| Crystal | Symmetry | Case | Theory | Remark | Result | expt. |
|---|---|---|---|---|---|---|
| AgAsSr | P-6m2, no. 187 | - | PET-OMAD-S (machine-learned potential) | - | elastic tensor component C44 20.96 GPa; Poisson's ratio from the Hill-averaged bulk and shear moduli 0.262; polycrystalline P-wave velocity 3.913 km/s; polycrystalline transverse sound velocity 2.222 km/s; elastic Debye temperature θ_D 253.2 K | AgAsSr (P63/mmc): Debye temperature = 220 K (single crystal, calorimetric, low-temperature Cp/T fit with T^3 and T^5 terms) |
| GaAlB2As4 | P1 | - | DFT (r2SCAN) | - | electron effective mass 0.20 m₀ | - |
| MgPb3TeS2Se | P1 | at 1 GPa | DFT (PBEsol) | - | volume per atom 25.8 Å3/atom | - |
| HfNi2PdSi4 | Pm, no. 6 | ε_[001] = -2.4%, uniaxial | DFT (r2SCAN) | doubtful: it relaxed to a cell whose proportions differ from the given one's by over 8% | volume per atom 13.7 Å3/atom | - |
| HfMg2N4Zr | P2/m, no. 10 | +2% (001) biaxial strain, out-of-plane dimension fixed | MGGAC | doubtful | electron effective mass 0.41 m₀ | - |
| hexagonal Si2Y | - | [1-100], [11-20] shear strain component = +2.25% | rSCAN | - | density of states within about 0.2 eV of the Fermi energy 0.543 states/eV per atom; avg. Fermi velocity v_F 7.383 10⁵ m/s | - |
| Sn3Ge12C | P3m1 | - | GFN1-xTB (tight binding) | - | lowest zone-center optical phonon frequency (negative if imaginary) -92.65 cm^-1 | - |
| Lu2Mo2C3 | C2/m | -1.5% biaxial strain in the (001) plane | DFT-LDA | - | density of states within about 0.2 eV of the Fermi energy 0.308 states/eV per atom | - |